DFT results

formula	space group	system	method	remark	result	lab value
CrB-type YGe	-	+1.6% biaxial strain parallel to (001)	DFT-PBEsol	without LO-TO splitting	maximum zone-center phonon frequency (no LO-TO splitting) 206 1/cm	-
L12 CrNi$_{3}$	-	-	AM05+SOC	-	electronic density of states near the Fermi level (within about 0.2 eV) 1.196 states/eV per atom; highest spin magnetic moment among all atomic sites 2.128 μB; max. abs. orbital moment on a single atom 0.013 μB	-
palladium selenate	No. 15	+3.6% strain applied along the [100] axis	DFT-PBEsol	doubtful	b 6.097 Å	PdSeO4 (C2/c): a = 8.171, b = 5.286, c = 8.115 Å (single crystal, single-crystal X-ray diffraction, on the paper's own axes)
Ba$_{2}$Te$_{2}$SeS$_{3}$	No. 42	-	DFT-r2SCAN	-	atomic volume 29.4 Å³/atom	-